First-principles data

* tetragonal IrMn2PtSn2 (P-4m2, no. 115): optB88-vdW (remark: doubtful) magnetic moment per atom 1.2 μB per atom [expt.: MnPt0.5Ir0.5Sn (alloy, cubic half-Heusler, F-43m): saturation moment per atom = 0.9267 μB (5 K, SQUID-VSM isothermal magnetisation)]
* CrNi4 (I4/m), (001) surface, 3.4 Å film: r2SCAN+SOC magnetic moment per atom 1.5 μB per atom
* cubic EuPd3 (Pm-3m, no. 221): DFT-HSE06 magnetic moment per atom 1.5 μB per atom
* DyAsO4 (I41/amd): DFT-r2SCAN magnetic moment per atom 0.8 μB per atom
* tetragonal CoNi5 (P4/mmm, no. 123), (1 0 1) surface, 7.1 Å thick: DFT-HSE06 (remark: doubtful: the cells may be in different spin or electronic states, so their differences needn't come from the stated change) magnetic moment per atom 1.1 μB per atom
* CoPt5, (110)-oriented film, ~8 Å thick ({100} of the parent cubic lattice), outermost Co replaced by Ir: DFT (LDA) magnetic moment per atom 0.3 μB per atom
* tetragonal Al3FeSc4 (P4/mmm, no. 123), (1 1 0) surface, 9.1 Å thick: SCAN+rVV10 magnetic moment per atom 0.1 μB per atom
* B2LaRu2, (010)-oriented film, approx. thickness 9 Å, Nd instead of the outermost La: DFT-PBEsol magnetic moment per atom 0.3 μB per atom
* tetragonal Cl2O2Os (I4/mmm, no. 139), 2D form, 3L: HISS (remark: doubtful) magnetic moment per atom 0.2 μB per atom
* scheelite-type thulium orthovanadate: DFT-PBEsol magnetic moment per atom 0.3 μB per atom
* monoclinic O12Ta4TiV (Cm, no. 8): DFT-r2SCAN magnetic moment per atom 0.3 μB per atom
* tetragonal Co3Fe5 (I4/mmm, no. 139), (1 0 0) surface, 4.0 Å thick: PBEsol+SOC magnetic moment per atom 2.4 μB per atom
* cubic CoCrTi2 (Fm-3m, no. 225), (1 1 0) surface, 8.4 Å thick: vdW-DF-C09 magnetic moment per atom 0.4 μB per atom
* orthorhombic FeO3Sr2 (Immm, no. 71), (0 0 1) surface, 12.4 Å thick: DFT-r2SCAN magnetic moment per atom 0.7 μB per atom
* trigonal MnO6SrTe (P312, no. 149), (11-20) surface, 10.2 Å thick: DFT-r2SCAN magnetic moment per atom 0.3 μB per atom
* cubic Br6K2U (Fm-3m, no. 225): MS-PBEl magnetic moment per atom 0.2 μB per atom